Computed values

Calculations on the (001) surface of monoclinic Cd₂As₃I in C2/c, #15 (15.6 Å film) with revPBE (remark: doubtful: it includes the strain energy of another functional's geometry) yield a surface energy per unit area of 0.43 J/m2.

With r²SCAN, we obtain for the (112̄0) surface of rhombohedral GaAlP₂ in R3m, #160 (5.8 Å film) a VBM depth below vacuum of 5.81 eV.

With r²SCAN, we obtain for a neutral Ca vacancy in C15 CaAl2 in Fd-3m (24-atom cell) a N(E) within ~0.4 eV of EF of 0.507 states/eV per atom.

Calculations on neutral V(W) in hexagonal WMoO₄ in P6̄m2, #187 (24-atom cell) with LDA yield a net spin magnetization integrated over the cell of 0.099 μB and a maximum local spin moment of 0.020 μB.

With PET-MAD-S 1.6 (machine-learned potential), we obtain for a neutral W vacancy (site 2 of 3) in W3MoN4 in Cm (24-atom cell, from the pure elements) an E_form of -2.39 eV.

Calculations on rhombohedral GeBi₂Te₄ in R3m, #160 with RPBE yield a hole effective mass mh* harmonically averaged over directions of 0.241 m₀.

Calculations on Te(Se) (site 2 of 3) in trigonal Cd₄SSe₃ in P3m1, #156 (1 in 12) with HSE06@PBE yield a theoretical widest gap in the density of states around EF of 1.292 eV and a theoretical energy gap between occupied and unoccupied states of 1.292 eV.

With rev-vdW-DF2, we obtain for a 2D form of orthorhombic lead(II) oxide (PbO) in Pmn2₁, #31 (3 layers) an EA of 2.89 eV.

With vdW-DF-cx, we obtain for the (112̄0) surface of hexagonal lithium chloride (LiCl) in P6₃mc, #186 (11.8 Å film) a VBM depth below vacuum of 7.48 eV.

Calculations on V2MnFe in P4/mmm with LDA yield a N(E) within ~0.4 eV of EF of 0.988 states/eV per atom, a spin polarization near EF of 22.60 % and a maximum local spin moment of 0.578 μB.

Calculations on neutral Li(Zr) in rhombohedral Li₂ZrRh₄Bi in R3̄m, #166 (32-atom cell, from the pure elements) with PBE yield an E_form of 2.58 eV.

Experimentally, undoped SnO2 (P42/mnm) has a band gap of 3.6 eV (300 K, optical). Calculations on N(O) in rutile tin dioxide in P4₂/mnm, #136 (1 in 32) with r2SCAN+D3(BJ)-ATM yield a theoretical widest gap in the density of states around EF of 1.863 eV and a theoretical energy gap between occupied and unoccupied states of 1.863 eV.

With PBEsol, we obtain for trigonal CdZn₃S₄ in P3m1, #156 a lattice constant a of 3.856 Å and a c lattice constant of 12.76 Å.

With vdW-DF-C09, we obtain for Ti substituting for Ta (8-fold site) in Ta2Se in P4/nmm (1 in 16) (remark: doubtful: it includes the strain energy of another functional's geometry) a ΔE_sub of -1.24 eV.

With PBE, we obtain for the (112̄0) surface of hexagonal HfMg in P6̄m2, #187 (6.1 Å film) a work function Φ of 3.45 eV.

In experiments on NaBiS2 (alloy, Fm-3m), the band gap is 1.4 eV (nanostructure, optical absorption). With revTPSS, we obtain for NaBiS2 in Fdd2 a theoretical energy band gap of 1.31 eV.

With LDA, we obtain for a 2D form of monoclinic WMo₂S₄Se₂ in Cm, #8 (1 layer) an EA of 4.16 eV.

With PBE, we obtain for orthorhombic GaAlSb₂ in Pmc2₁, #26 a lattice constant a of 4.397 Å, a lattice constant b of 7.579 Å, a c lattice constant of 7.226 Å, a volumetric mass density of 4.692 g cm⁻³, a mean nearest-neighbour (NN) spacing of 2.689 Å and a shortest nearest-neighbor distance of 2.686 Å.

With SevenNet-l3i5 (machine-learned potential), we obtain for the (010) surface of FeB-type YNi (10.3 Å film) a surface energy per unit area of 0.95 J/m2.

Experiment gives TaP (I41md) a = 3.319, c = 11.341 Å (NbAs type) and a density of 11.15 g/cm³ (tetragonal, theoretical density). With PBEsol, we obtain for TaP in I41md a lattice constant a of 3.311 Å, a c lattice constant of 11.29 Å, a volumetric mass density of 11.38 g cm⁻³, a mean nearest-neighbour (NN) spacing of 2.511 Å and a shortest nearest-neighbor distance of 2.511 Å.

Calculations on tetragonal cobalt disilicide (CoSi₂) in I4/mmm, #139 (under -1.2% of biaxial strain in the (001) plane) with SCAN yield a N(E) within ~0.4 eV of EF of 0.335 states/eV per atom.

Calculations on the (110) surface of MnFe2Ni in P4/mmm (3.4 Å film) with PBE (remark: doubtful: it includes the strain energy of another functional's geometry) yield a surface energy per unit area of 2.49 J/m2.

With PBEsol, we obtain for ZrNbN2 in Pmma a lattice constant a of 5.471 Å, a lattice constant b of 3.058 Å and a c lattice constant of 5.300 Å.

With PBEsol, we obtain for rhombohedral NbVC₂ in R3̄m, #166 a N(E) within ~0.4 eV of EF of 0.444 states/eV per atom.